Computed values

quartz-type germanium dioxide, -1% strain applied along the [0001] axis
functional: GGA-PBEsol
total energy per atom referenced to zero strain: 0.406 meV atom⁻¹
applied uniaxial stress (σ > 0 for tension): -0.909 GPa

LaAg2Si2 (space group I4/mmm)
functional: LAK
density of states N(E) averaged over approximately EF ± 0.2 eV: 0.239 states/eV per atom

V2ZrCo3 (space group P4/mmm)
functional: GGA-PBEsol
elastic constant C44: 66.70 GPa
Poisson's ratio from the Hill-averaged bulk and shear moduli: 0.383

triclinic Cs2H2SSe (space group P-1), P-1 ordering, 100% unlike pairs
functional: r²SCAN
remark: doubtful
hole effective mass mh* harmonically averaged over directions: 1.175 m0

BaSrGe4O6 (space group Amm2)
functional: SevenNet-l3i5 (machine-learned potential)
B0: 41 GPa

ThSnSe3 (space group P21/m)
functional: MACE-MPA-0 (machine-learned potential)
cell volume per atom: 29 Å³/atom

B2 PdAl (space group Pm-3m), +1% uniaxial strain along [111]
functional: rMS-RPBEl
density of states N(E) averaged over approximately EF ± 0.2 eV: 0.313 states/eV per atom
Fermi velocity averaged over the Fermi surface: 10.54 10⁵ m/s
total energy per atom referenced to zero strain: 0.969 meV atom⁻¹
applied uniaxial stress (σ > 0 for tension): 2.244 GPa

La2YBiO4Te2 (space group Amm2), -3% uniaxial strain along [010]
functional: GGA-PBEsol
electron effective mass m*: 0.97 m0

rhombohedral TiSHCl (space group R3m)
functional: HSE06+D3
absorption edge at α = 10 μm⁻¹: 2.387 eV
power reflection coefficient at 589 nm: 26.97 %
refractive index n (λ = 589 nm): 3.161
optical constant k at λ = 589 nm: 0.004
refractive index n (λ = 193 nm): 1.512
optical constant k at λ = 193 nm: 1.934

InGaPAs (space group Pmm2), -0.8% biaxial strain in the (001) plane
functional: PET-OMAD-S (machine-learned potential)
total energy per atom referenced to zero strain: 0.856 meV atom⁻¹
half-trace of the in-plane stress tensor (compression negative): -0.723 GPa

tetragonal CoRu8 (space group I4/mmm)
functional: HISS
density of states N(E) averaged over approximately EF ± 0.2 eV: 0.789 states/eV per atom

Au2Cu3NiIn2 (space group Amm2)
functional: GGA-PBEsol
density of states N(E) averaged over approximately EF ± 0.2 eV: 0.366 states/eV per atom

Ge2In2S5 (space group P-3m1)
functional: HSE03
calculated minimum vertical band gap: 1.079 eV

monoclinic B6As5Sb (space group Pm), biaxially strained by -3% in the (100) plane
functional: TASK
hole effective mass mh* harmonically averaged over directions: 0.197 m0

MgBe4SSe4 (space group R3m), +1% biaxial strain in the (10-10) plane
functional: r²SCAN
electron effective mass m*: 0.38 m0

orthorhombic Sn3HfO8 (space group C222)
functional: GGA-PBEsol
calculated E_gap: 2.4 eV

monoclinic MoReSe4 (space group P21/m)
functional: LDA
remark: doubtful: it includes the strain energy of another functional's geometry
formation energy from the elements: -0.5 eV/atom

Ge2Sb2Se5 (space group P-3m1), P-3m1 order with 43% unlike pairs
functional: r²SCAN+rVV10
cell volume per atom: 25 Å³/atom

orthorhombic Fe14CoCd (space group Cmmm), biaxially strained by +2.4% in the (001) plane
functional: GGA-PBEsol
net magnetic moment μ: 2.2 Bohr magnetons per atom

rhombohedral Mo3Co3Cu (space group R3m), P = 8 GPa
functional: GGA-PBEsol
cell volume per atom: 12 Å³/atom

HfTa2Ge2 (space group P4/mbm), +1% uniaxial strain along [110]
functional: r²SCAN
cell volume per atom: 17 Å³/atom

monoclinic CdHg4Se3Te2 (space group Cm)
functional: AM05
formation energy from the elements: -0.3 eV/atom

orthorhombic Mg2AgF5 (space group Cmcm), biaxially strained by -1% in the (001) plane
functional: SevenNet-l3i5 (machine-learned potential)
total energy per atom referenced to zero strain: 0.939 meV atom⁻¹
half-trace of the in-plane stress tensor (compression negative): -1.165 GPa

rhombohedral Co4P4Se3S (space group R3), biaxially strained by +1% in the (11-20) plane
functional: GGA-PBEsol
cell volume per atom: 14 Å³/atom

Bi2SnTeSe4 (space group P1)
functional: GW (G₀W₀@HSE06)
calculated E_gap: 1.4 eV

trigonal VPt2S2Se4 (space group P-3m1), treated as non-magnetic
functional: rev-vdW-DF2
cell volume per atom: 20 Å³/atom

hexagonal Hf2Zr2Al3 (space group P6/mmm), biaxially strained by +2% in the (0001) plane
functional: r²SCAN
cell volume per atom: 20 Å³/atom

Ga4AlBAs6 (space group P3m1), on the lattice of Ga4AlBP6
functional: r²SCAN
calculated minimum vertical band gap: 0.461 eV

hexagonal VPd3 (space group P63/mmc)
functional: PET-OMat-S (machine-learned potential)
cell volume per atom: 15 Å³/atom
measured: VPd3 (I4/mmm): volume = 14.34 Å³/atom (diffraction)

rhombohedral CaNiBr6 (space group R-3)
functional: LDA
cell volume per atom: 25 Å³/atom

tetragonal Sc5Ag4Al (space group P4/mmm)
functional: r²SCAN
ρ: 5.723 g/cc
mean nearest-neighbor separation: 2.939 Å
unit cell dimension a: 3.389 Å
cell length c: 17.26 Å
average Al-site bond length (8 nearest neighbors): 2.948 Å

monoclinic TaNbO5 (space group Pm), P = 2.5 GPa
functional: r²SCAN
calculated E_gap: 2.2 eV